Na5NpO6 [C2/m], (100) plane strained biaxially by +2.25%, remaining dimensions unchanged by PBEsol => static dielectric constant 14.6
RbKH2I4 [I422], I422 order with 33% unlike pairs by HSE06 => density 3.478 g/cm³, mean distance to the nearest neighbour 2.378 Å, lattice constant a 8.156 Å, lattice constant c 27.31 Å
Mg3ZnV2O8 [R-3m], +1.2% [0001] uniaxial strain by HSE06 => largest spin moment on one atom 1.095 μB
Ag2CdSiSe3Te [Cm], under 1 GPa by r²SCAN-L => hole mass (harmonic mean over directions) 0.902 m_e
In4PbGe3Te4 [Pm] by HSE06+D3(BJ) => theoretical band gap 0.17 eV
CI3F [Pnma], under 3 GPa by r²SCAN0 => theoretical band gap 3.48 eV
Ta3Ru [Pm-3n] by PBEsol => density of states within about 0.2 eV of the Fermi level 0.632 states/eV per atom, shear modulus (Hill average) 101.2 GPa, Young's modulus (Hill average) 267.4 GPa, elastic constant C11 473.8 GPa, elastic constant C12 135.9 GPa, elastic constant C44 70.92 GPa
Pb2MoWO8 [I-4], on the lattice of Ba2MoWO8 by B1WC => theoretical smallest direct gap 4.654 eV
Sn2Te3 [P1] by SOGGA => theoretical smallest direct gap 0.502 eV
ZrCo5 [F-43m] by optB86b-vdW => density of states within about 0.2 eV of the Fermi level 1.342 states/eV per atom, spin polarisation near the Fermi level -73.32 %, largest spin moment on one atom 1.651 μB
Cs2InH5 [P4/mmm], +2% [110] uniaxial strain by r2SCAN => volume 22.4 Å³ per atom
MgPd5Al2 [I4/mmm] by r2SCAN => density 8.613 g/cm³, mean distance to the nearest neighbour 2.626 Å, lattice constant a 4.086 Å, lattice constant c 14.09 Å, mean distance from the Al site to its 12 nearest neighbours 2.676 Å
Mo3Ru4Co [Cmm2] by vdW-DF => volume 14.7 Å³ per atom
Ag4CuNiSn2 [Pm], -0.5% [100] uniaxial strain by r2SCAN => density of states within about 0.2 eV of the Fermi level 0.341 states/eV per atom
Ga2PSb [P3m1], P3m1 configuration, 12% heteroatomic pairs by r2SCAN => volume 24.4 Å³ per atom
In4ZrTe4 [P-1], +1% uniaxial strain along [001] by PBEsol => lattice constant a 4.223 Å, lattice constant b 7.218 Å, lattice constant c 9.577 Å, density 6.500 g/cm³, mean distance to the nearest neighbour 2.992 Å, shortest distance from In to its first shell of neighbours 3.089 Å
Cs2TlAlCl6 [Fm-3m], -0.75% (111) biaxial strain by AM05 => theoretical band gap 3.81 eV
Na2HI [P4/mmm] by PBEsol => volume 27.0 Å³ per atom
BaSrCu2S2F2 [P4mm] by r2SCAN => bulk modulus 71 GPa
CaCuZnGe2 [I-4m2] by HSE12 => volume 18.3 Å³ per atom
RbSbV2O6 [I-42m] by PBEsol => magnetic moment 0.05 μB per atom
C4H12Ag2N4O8Pt [P21/c], under 1 GPa by HSE06+D3 => volume 10.0 Å³ per atom; vs measured: C4H12Ag2N4O8Pt (P21/c) at ambient pressure: volume 10.39 Å³/atom (120 K, diffraction)
alamosite (PbSiO3) by r2SCAN => formation energy -2.37 eV per atom; vs measured: formation enthalpy -273.83 kcal/mol (alamosite)
Hf3CrN4 [R-3m] by rMS-RPBEl (remark: doubtful: it includes the strain energy of another functional's geometry) => formation energy -1.30 eV per atom
Sb4Te3 [R-3m], -1.5% (0001) biaxial strain by r²SCAN+D3(BJ) => volume 31.7 Å³ per atom; vs measured: unstrained Sb4Te3 (R-3m): volume 31.50 Å³/atom (293 K, diffraction)
PdZnO2 [R-3m] by vdW-DF3-opt2 => density of states within about 0.2 eV of the Fermi level 0.677 states/eV per atom, mean Fermi velocity 3.776 10⁵ m/s
Ir3CuAl6 [P3m1], -1% (0001) biaxial strain by MACE-MPA-0 (machine-learned potential) => volume 15.5 Å³ per atom
MgSnO3 [R32] by r2SCAN (remark: doubtful: it includes the strain energy of another functional's geometry) => formation energy -2.34 eV per atom
BaLiP [P63/mmc] by r2SCAN => volume 25.6 Å³ per atom
Ni2AuIn2 [P3m1] by HSE06 => volume 16.9 Å³ per atom
HfZrPtS6 [Cm] by r²SCAN+rVV10 => volume 21.4 Å³ per atom
NpN [P63/mmc] by HSE06 => density of states within about 0.2 eV of the Fermi level 0.098 states/eV per atom, spin polarisation near the Fermi level 76.58 %, largest spin moment on one atom 3.393 μB; vs measured: NpN (Fm-3m): ordered moment 1.4 μB (for Np, on a polycrystal)